Calculated properties

Within DFT (PBEsol), Rh substituting for Pt in Pt (I4/mmm) (1 in 32) is found to have a DOS within ~0.4 eV of E_F of 1.063 states/eV per atom. Within DFT (PBEsol), Si substituting for S in Cu3AsS4 (P-43m) (1 in 16) (remark: doubtful: the average over energy may be far from the value at the Fermi level itself, and can even change the other way) is found to have a DOS within ~0.4 eV of E_F of 0.395 states/eV per atom. Within PET-OMat-S (machine-learned potential), Hf substituting for Ta in Zr3Ta2C5 (C2/m) (1 in 6) is found to have a ΔE_sub of -0.61 eV. As measured, PbI2 (R-3m) has a band gap of 2.8 eV (film, 2 layers, scanning tunnelling spectroscopy). A sheet of 6H-PbI₂ (layer count 2) was studied in PBE0@PBE, where its calculated lowest direct bandgap equals 3.870 eV. Within hybrid DFT (HSE06), a (101) film of EuRu₂As₂ (europium ruthenium arsenide) (thickness of about 8 Å, with substitution of the outermost As by Si) is found to have a magnetic moment per atom of 1.42 μB per atom. Mg at the Zn position (Mg_Zn) (site 1 of 2) in Au-Ag-Zn compound Au₈AgZn₅ (I4̄) (site fraction 1/10) was studied in DFT (r2SCAN), where its ΔE_sub equals -0.54 eV. Within TASK, the (11-20) surface of CdInPS (R3m) (4.1 Å film) is found to have a calculated energy gap of 3.24 eV. The neutral O vacancy (V_O) in RbMgBO₃ (P2₁3) (24-atom supercell) was studied in hybrid DFT (HSE06), where its calculated largest energy gap near the Fermi level equals 3.714 eV and its calculated energy of the lowest unoccupied state relative to the highest occupied state equals 3.714 eV. Within DFT (PBEsol), the (100) facet of Au-Ag-In compound AuAg₄In (C2/m) (t_film = 13.0 Å) is found to have a specific surface energy of 1.05 J m-2. the V-Mo-Ru compound V₃Mo₂Ru (Cmmm) was studied in DFT (PBEsol), where its bulk modulus equals 256 GPa. The (010) surface of BaSrCdAs2 (Cmc21) (8.7 Å film) was studied in DFT (r2SCAN), where its specific surface energy equals 0.68 J m-2. The neutral Sb vacancy (V_Sb) (site 3 of 6) in In₂GaSb₃ (indium gallium antimonide) (P3m1) (36-atom cell, chemical potentials of the pure elements) was studied in r2SCAN+rVV10 (remark: doubtful), where its defect formation energy equals 2.69 eV. Ag at the Ta position (Ag_Ta) in D022 TaAl₃ (site fraction 1/9) was studied in DFT (r2SCAN), where its lattice parameter a equals 3.861 angstrom, its unit cell dimension c equals 8.454 angstrom, its average of the 12 shortest interatomic distances from the doping site equals 2.841 angstrom and its volumetric strain based on volume per atom equals 0.732 %. the YTlGeBr₆(112̄0) surface (P312) (t_film = 7.2 Å) was studied in PET-OMat-S (machine-learned potential), where its specific surface energy equals 0.11 J m-2. A sheet of In₂Te₅ (indium telluride) (C2/m) (layer count 4) was studied in HSE06+D3, where its average nearest-neighbour interatomic distance equals 2.804 angstrom, its height difference Δz between the highest and lowest atoms equals 24.55 angstrom and its mean layer spacing equals 6.841 angstrom. A neutral Au-on-Ni antisite defect (Au_Ni) in Au-Ni-Bi compound AuNiBi₂ (P3̄m1) (36-atom supercell) was studied in mBEEF (remark: doubtful), where its DOS within ~0.4 eV of E_F equals 0.459 states/eV per atom.